Simulation summary

formula, space group, case, functional, remark, result, experimental value
Ca3MoO6, P2_1/c, -, r2SCANh, -, computed minimum direct band gap 3.85 eV; bandgap calculated with spin–orbit coupling (SOC) 3.62 eV; ρ_calc 4.08 g cm⁻³; energy relative to the most stable decomposition products 10 meV per atom, -
K2MnNaO4, Fddd, -, r2SCAN+U, -, computed E_g 2.41 eV, -
Sr2CuCoN2, Pmmm, "temperature: 300, mass of: Sr, mass: 40.1", "Boltzmann equation in r2SCAN, with Sr's mass set to 40.1", without scattering by electrons or spins, "r2SCAN Boltzmann-transport lattice thermal conductivity κ_lat at 300 K, averaged over x, y and z, with the mass of one element artificially changed 22.02 W/(m·K); largest eigenvalue of κ_lat (r2SCAN, phonon BTE, T = 300 K, one element's mass altered) 35.17 W/(m·K); smallest principal component of the lattice thermal conductivity tensor at 300 K from the Boltzmann transport equation with r²SCAN and a modified mass for one element 5.94 W/(m·K); κ_lat anisotropy ratio (max/min) at 300 K from the r2SCAN phonon BTE with mass substitution on a single element 5.92; mean phonon thermal conductivity of the isotopically pure crystal at 300 K from the Boltzmann transport equation in r2SCAN, with the mass of one element altered 22.41 W/(m·K); κ_L along a at 300 K (BTE, r2SCAN, one element's mass modified) 35.17 W/(m·K)", -
As2BeK4, R-3m, -, HSE06+D3, -, net spin moment 0.00 μB per atom, -
Ca2HgTl, Fm-3m, -, DFT (r2SCAN), -, net spin moment 0.00 μB per atom, -
Nb5Se2S2, C2/m, -, DFT (r2SCAN), -, ρ_calc 7.02 g cm⁻³; energy relative to the most stable decomposition products 17 meV per atom; energy of cohesion 5.71 eV per atom; N(E_F) 0.52 per eV per atom, -
rocksalt titanium nitride, Fm-3m, -, "r2SCAN, from the Fermi surface", -, mean intraband plasma frequency 7.86 eV, plasma energy = 7 eV
LiSrMgSiN3, C2/m, -, DFT (r2SCAN), -, incompressibility 107 GPa, -
CsNaO3Ti, Cmcm, temperature: 300, Boltzmann equation in the hybrid HSE06, -, "mean phonon thermal conductivity at 300 K from Boltzmann transport with the HSE06 hybrid functional 3.67 W/(m·K); lattice thermal conductivity along the least conductive direction at 300 K (BTE, HSE06) 1.64 W/(m·K); ratio of largest to smallest principal lattice thermal conductivity at 300 K from the phonon Boltzmann equation at the HSE06 level 3.91; HSE06 mean relative line width of the phonon modes at 300 K from the Peierls-Boltzmann equation 3.10 %; HSE06 BTE fraction of phonon thermal conductivity arising from intermode tunneling at 300 K 9.00 %", -
Chevrel-phase lead molybdenum sulfide(10-11), -, -, DFT (r2SCAN), -, WF 4.52 eV, -
GeIn2Na2S6, Cc, -, r2SCAN+rVV10, -, enthalpy of formation -0.92 eV per atom, -
AsKSn, P6_3mc, -, HSE06+D3, -, computed E_g 1.17 eV, "optical gap = 0.65 eV (from a Tauc plot for an indirect gap, at an unstated temperature, by diffuse reflectance)"
ordered Mg0.75Hg0.25O, Pmn2_1, -, hybrid DFT (HSE06), -, "a-axis lattice thermal conductivity at 300 K (BTE, HSE06) 11.31 W/(m·K); lattice thermal conductivity along the b axis at 300 K from the Boltzmann transport equation with HSE06 10.20 W/(m·K); lattice thermal conductivity along the c axis at 300 K (BTE, HSE06) 14.18 W/(m·K); Λ at κ_cum/κ_L = 0.5 (HSE06 phonon BTE, 300 K) 94.2 nm; directionally averaged lattice thermal conductivity κ_L of the isotopically pure crystal at 300 K from the HSE06 phonon BTE 12.27 W/(m·K); four-phonon scattering fraction for heat-carrying phonons at 300 K (BTE, HSE06) 14.6 %", -
Ba8O24Sb4Zr3, I4/mmm, -, the Bethe-Salpeter equation (on r2SCAN's bands), -, BSE binding energy of the lowest singlet exciton 0.375 eV; total oscillator strength of the lowest bright exciton 0.20 per nm³; oscillator strength of the first bright exciton along its strongest polarization direction 0.3 per nm³, -
O6Rh2Te, Pnnm, -, r2SCAN+U, -, "Γ_4ph/Γ_total of heat-carrying phonons at 300 K (r2SCAN+U, BTE) 3.4 %", -
N6TiZr5, C2/m, -, DFT (r2SCAN), -, modulus of rigidity 159 GPa; modulus of elasticity in tension 398 GPa, -
CrVO4-type indium phosphate, -, -, DFT (r2SCAN), -, incompressibility 101 GPa, "bulk modulus = 97 GPa (powder, synchrotron XRD in a diamond anvil cell)"
triclinic copper tungstate, -, -, "HSE06, on the structure from r2SCAN+U, of the electrons alone, at long wavelengths", -, birefringence Δn 0.264; index of refraction 2.208, -
AgAlGeSe4, I-4, -, r2SCANh, -, computed E_g 2.43 eV, AgAlGeSe4 (phase not stated): optical gap = 2.02 eV (298 K)
ordered PbZr0.5Ti0.5O3, R3, -, "MPB, on r2SCAN with the gap of HSE06", -, short-wavelength limit of anomalous group-velocity dispersion in a waveguide 614 nm, -
Mo2O6Sc, P2_1, -, r2SCAN+U, -, net spin moment 0.00 μB per atom, -
Fe13Pt3(110), Pm-3m, -, DFT (r2SCAN), -, γ_surf 2.29 J/m2, -
AlC3Nb4 MAX phase, -, -, DFT (r2SCAN), -, "ρ_ph(300 K) along the best-conducting direction (r2SCAN, SOC-corrected where applicable) 34.32 μΩ·cm", -
K2TeOF4, C2/c, -, r2SCAN+rVV10, -, net spin moment 0.00 μB per atom, -